First-principles data

r2SCAN gives Ba3TaTi2O9 [P4/mmm] a density of states N(E) averaged over approximately EF ± 0.4 eV of 0.165 states/eV per atom and a largest local spin magnetic moment μ_spin of 0.383 μB.
PBEsol gives a 2D sheet of SnSSe (uniaxial Δa/a0 = -2.4%, with a the shortest lattice vector) (remark: doubtful) an IP of 6.07 eV.
PBE predicts that TiGe [Fm-3m] has a density of states N(E) averaged over approximately EF ± 0.2 eV of 0.309 states/eV per atom and an avg. Fermi velocity vF of 3.588 10⁵ m/s.
GFN1-xTB (tight binding) predicts that 2H-carborundum [P63mc] (wurtzite input cell) has a relative total energy (P3m1 phase taken as zero) of 22.94 meV/atom.
HSE06@PBE predicts that InAl2GaO6 [Cm] has a calculated band gap of 4.33 eV.
HSE06@PBE predicts that ordered Hf0.5Zr0.5Cl4 [P-1] ((100)-plane biaxial strain: -2.4%) has a calculated band gap of 5.12 eV.
PBE gives CuBiO2 [P3m1] (under 8 GPa pressure) a change in cell volume of -8.611 %.
MACE-MPA-0 (machine-learned potential) gives Mg3Sb2P4 [P-43m] ((001)-plane biaxial strain: +3.6%) (remark: without LO-TO splitting) a maximum zone-center phonon frequency (no LO-TO splitting) of 276 cm-1.
PBEsol gives cubic perovskite lead titanium oxide (relaxed from Pmmm) a calculated band gap of 1.60 eV.
r2SCAN gives a 2D sheet of chromium(III) oxide chloride (biaxially strained in plane by +1.6%) an IP of 6.50 eV.
rSCAN gives nickel monoxide [F-43m] a density of states N(E) averaged over approximately EF ± 0.2 eV of 0.737 states/eV per atom, an avg. Fermi velocity vF of 2.038 10⁵ m/s, a spin polarization near the Fermi level of -99.98 % and a largest local spin magnetic moment μ_spin of 1.629 μB. As measured, NiO (Fm-3m) has an ordered moment of 2 μB (for Ni, bulk).
PBEsol gives Zn2ScAl3O8 [R-3m] (+0.8% biaxial strain in the (0001) plane) an a-axis lattice constant of 5.829 Å, a c-axis lattice parameter of 14.54 Å, a crystallographic density Dx of 4.478 g/cm³, a mean nearest-neighbor separation of 1.950 Å, a shortest Sc–neighbor distance in the first coordination shell of 2.068 Å and a longest Sc–neighbour distance in the first coordination sphere of 2.068 Å.
HSE06@PBE predicts that NaTa3O8 [Pmmn] (-2.4% strain applied along the [010] axis) has a calculated band gap of 5.04 eV.
PBE gives MgSn5O6 [Cm] (+1.6% strain applied along the [010] axis) a directionally averaged hole effective mass (harmonic mean) of 1.122 m_e, an energy difference ΔE with respect to the unstrained lattice of 2.054 meV/atom and a uniaxial normal stress (compression negative) of 2.371 GPa.
PET-OMAD-S (machine-learned potential) gives indium mononitride (remark: without LO-TO splitting) a maximum zone-center phonon frequency (no LO-TO splitting) of 554 cm-1. When InN (F-43m) is measured, the highest zone-centre phonon is 457 cm⁻¹ (film, Raman scattering).
LDA predicts that NbNiSi [F-43m] has a frequency of the lowest Γ-point optical mode (negative values denote imaginary frequencies) of 271.7 cm-1.